At the GGA-PBEsol level, LaAuSi (P6̄m2) shows a V/N of 23 A^3/atom.
At the SG4 level, CdZnGe₂As₄ (I4̄) shows a V/N of 24 A^3/atom.
At the PET-OMAD-S (machine-learned potential) level, BaPdZnAl (R3m) shows a V/N of 24 A^3/atom.
According to r²SCAN, Sc₅Bi₃SbTe (Cm) has a V/N of 27 A^3/atom.
At the GGA-PBEsol level, LiBaSr₃Bi₃O₁₂ (R3̄m) shows a V/N of 15 A^3/atom.
According to r²SCAN, Co₂NiAl₄ (R3m) has a V/N of 13 A^3/atom.
According to MACE-MPA-0 (machine-learned potential), MnFe₃B₄ (Pc) has a V/N of 8 A^3/atom.
According to GGA-PBEsol, KNa₂NiO₂ (I4/mmm) has a V/N of 16 A^3/atom.
Experimentally, Rb2ZrCl6 (Fm-3m) has a volume of 29.29 Å³/atom (diffraction). At the r2SCAN50 level, Rb₂ZrCl₆ (I4/m) shows a V/N of 29 A^3/atom.
As measured, Cu3Sn (Cmcm) has a volume of 14.28 Å³/atom (293 K, diffraction). At the PET-OMat-S (machine-learned potential) level, Cu₃Sn (Pm3̄m) shows a V/N of 15 A^3/atom.
According to HSEsol, Y₂Sc₄InGaC₂ (I4/mmm) has a V/N of 19 A^3/atom.
According to r²SCAN, CuAg3Si2Se6 (P1) has a V/N of 23 A^3/atom.
At the GGA-PBEsol level, Mg₂CdN₂ (I4/mmm) shows a V/N of 13 A^3/atom.
According to LDA, L10 CoNi (P4/mmm) has a V/N of 10 A^3/atom.
At the r²SCAN level, TaTi₃Mo₂Pt₂ (I4mm) shows a V/N of 16 A^3/atom.
At the r²SCAN level, In₆GaAs₂PSb₄ (Cm) shows a V/N of 31 A^3/atom.
At the vdW-DF2 level, Cr4Al5 (I4/mmm) shows a V/N of 14 A^3/atom.
According to PET-OMAD-S (machine-learned potential), MgLa₄Ag₂Cu (C2/m) has a V/N of 26 A^3/atom.
According to r²SCAN, Sn₂Mg₂S₃Te (P4mm) has a V/N of 26 A^3/atom.
At the rVV10 level, ScHI₂ (R3m) shows a V/N of 24 A^3/atom.
According to r2SCAN+D3(BJ), TiPt₃S₃Te₅ (Cm) has a V/N of 24 A^3/atom.
At the PET-OMAD-S (machine-learned potential) level, MgHg2SSe2 (Cmc21) shows a V/N of 27 A^3/atom.
According to GGA-PBEsol, MgBe₂Se₃ (Cc) has a V/N of 20 A^3/atom.
Experimentally, NbCo2Ga (Fm-3m) has a volume of 13.17 Å³/atom (diffraction). According to GGA-PBEsol, L21 NbCo₂Ga has a V/N of 13 A^3/atom.